First-principles data

formula	space group	case	method	result	observed
LuNiO3	Pnma	+6.75% shear strain between [010] and [100]	hybrid DFT (HSE06)	density of states within about 0.4 eV of the Fermi level 0.091 states/eV per atom; spin polarisation near the Fermi level 100 %; largest spin moment on one atom 1.192 μB	LuNiO3 (Pnma): ordered moment = 1.4 μB (for Ni, the larger of two Ni sites' moments, at 2 K, by neutron diffraction, on a powder)
Sr7In3O2	Cmmm	+1% uniaxial strain along [100]	DFT (r2SCAN)	density of states within about 0.4 eV of the Fermi level 0.417 states/eV per atom; energy relative to the unstrained cell 0.423 meV/atom; uniaxial stress, positive in tension 0.525 GPa	-
In5GaP2As4	P4mm	at p = 3 GPa	hybrid DFT (HSE06)	density of states within about 0.4 eV of the Fermi level 0.374 states/eV per atom	-
MnFeAu4Pd3	P-1	P-1 atomic arrangement with 100% mixed pairs	DFT-PBEsol	density of states within about 0.4 eV of the Fermi level 0.567 states/eV per atom; spin polarisation near the Fermi level -43.38 %; largest spin moment on one atom 3.942 μB; energy relative to the Cm order -0.731 meV/atom	-
HgZnSn2Sb4	Aem2	-	GAM	density of states within about 0.4 eV of the Fermi level 0.129 states/eV per atom	-
Cu9Cd2Ge	P4/mmm	-	HISS	density of states within about 0.4 eV of the Fermi level 0.187 states/eV per atom	-
UPdAs2	P4/nmm	-	LDA (VWN)	density of states within about 0.4 eV of the Fermi level 1.557 states/eV per atom; largest spin moment on one atom 1.255 μB	ordered moment = 1.69 μB (for U, 8.7 K, neutron diffraction)
Co5Cu7	Cmmm	-	hybrid DFT (HSE06)	density of states within about 0.4 eV of the Fermi level 0.261 states/eV per atom; spin polarisation near the Fermi level -18.85 %; largest spin moment on one atom 2.195 μB	-
TaRu3O8	R-3	-	PBEsol+SOC	density of states within about 0.4 eV of the Fermi level 0.688 states/eV per atom	-
ordered TaW4.5Mo0.5	P-3m1	(11-20) biaxial strain, ε = +0.8%	DFT (r2SCAN)	density of states within about 0.4 eV of the Fermi level 0.368 states/eV per atom; energy relative to the unstrained cell 3.013 meV/atom; mean in-plane stress, positive in tension 3.891 GPa	-
Mn2P	I4/mcm	-	DFT (r2SCAN)	density of states within about 0.4 eV of the Fermi level 1.113 states/eV per atom	-
Al2PAs	P-3m1	-	hybrid DFT (HSE06)	density of states within about 0.4 eV of the Fermi level 0.139 states/eV per atom	-
BaV5O8	P4/m	-	r²SCAN+D3(BJ)	density of states within about 0.4 eV of the Fermi level 0.279 states/eV per atom	-
Ge5Si7C4	Pm	at 5 GPa	DFT-PBEsol	density of states within about 0.4 eV of the Fermi level 0.117 states/eV per atom	-
Sc4PSeS2	P2/m	-	DFT-PBEsol	density of states within about 0.4 eV of the Fermi level 0.436 states/eV per atom	-
MnBPb	P2_1/m	moments aligned in the same direction	DFT-PBEsol	density of states within about 0.4 eV of the Fermi level 0.692 states/eV per atom; spin polarisation near the Fermi level -27.20 %; largest spin moment on one atom 2.043 μB	-